Computed values

## rhombohedral Zr2Cu3Be14 (No. 160)
r2SCAN results
ρ_calc: 4.37 g/cc
signed distance to the hull of all other phases (positive above): -1 meV atom⁻¹
cohesion energy: 4.26 eV/atom
density of states at the Fermi level: 0.28 per eV per atom

## V(OH)2 (P-3m1)
HSE06+D3 results
computed minimum direct band gap: 2.92 eV
ρ_calc: 3.54 g/cc

## rhombohedral CsSbCl6 (No. 166)
r²SCAN+rVV10 results
volume per atom: 29.9 Å3/atom

## tetragonal Rb2VCl6 (No. 139)
r²SCAN+U+rVV10 results
ΔE_f: -1.79 eV/atom

## orthorhombic Rb2CeBr5 (No. 62)
r²SCAN+U results
volume per atom: 35.3 Å3/atom

## triclinic H4POBr (No. 1)
HSE06+D3 results
computed minimum direct band gap: 4.75 eV
ρ_calc: 2.14 g/cc

## tetragonal EuSe2 (No. 140)
r²SCAN+rVV10 results
ρ_calc: 6.72 g/cc
cohesion energy: 4.19 eV/atom
density of states at the Fermi level: 0.16 per eV per atom

## orthorhombic Na5GdO4 (No. 59)
r2SCAN results
ρ_calc: 3.45 g/cc
signed distance to the hull of all other phases (positive above): 73 meV atom⁻¹
cohesion energy: 4.00 eV/atom

## CaIrO3-type NaCoF3
DFT (HSE06) results
HSE06 starting-point band gap for G0W0: 5.01 eV

## trigonal Eu6N3Br2F (No. 164)
r²SCAN+rVV10 results
remark: the magnetic order is undecided
net magnetization: 1.17 Bohr magnetons per atom

## URuPN (P4/nmm)
r2SCAN results
computed E_gap: 0.00 eV

## orthorhombic In2Te3 (No. 44)
HSEsol results
volume per atom: 35.2 Å3/atom
experiment: In2Te3 (F-43m): volume 35.18 Å³/atom (diffraction)

## monoclinic CsTaCl6 (No. 15), gap: HSE06, wavelength: 589, thickness: 500
an independent-particle absorption spectrum (r²SCAN, shifted to HSE06's gap) results
computed optical absorption edge minus bandgap: 0.10 eV
refractive index at 589 nm: 1.99
optical anisotropy Δn (589 nm): 0.016

## tetragonal YSc2TiN4 (No. 139)
r2SCAN results
ΔE_f: -1.97 eV/atom

## monoclinic Ac2CoReO6 (No. 14)
r2SCAN results
volume per atom: 13.2 Å3/atom

## orthorhombic ThTaN3 (No. 62)
PBE results
ρ_calc: 11.42 g/cc
cohesion energy: 7.50 eV/atom

## tetragonal Ag2CaSiSe4 (No. 121)
HSE06 results
ΔE_f: -0.80 eV/atom

## rhombohedral Ba3Gd2Sc2O9 (No. 146)
PBE results
ΔE_f: -3.14 eV/atom

## orthorhombic YbAsO4 (No. 63)
the free ion's multiplets results
theoretical free-ion effective moment per f ion at 300 K: 4.5 μ_B

## tetragonal CuCo2InTe4 (No. 121)
r2SCAN results
ΔE_f: -0.19 eV/atom

## KLiMn2O5 (P1)
PBEsol results
computed E_gap: 1.42 eV

## CrIr (P63/mmc)
r2SCAN results
ΔE_f: -0.16 eV/atom

## TiSi2O6 (I4/mmm)
PBE results
volume per atom: 23.1 Å3/atom

## rhombohedral FeTeCl7 (No. 160)
PBE results
volume per atom: 38.4 Å3/atom
experiment: FeTeCl7 (P1): volume 29.35 Å³/atom (diffraction)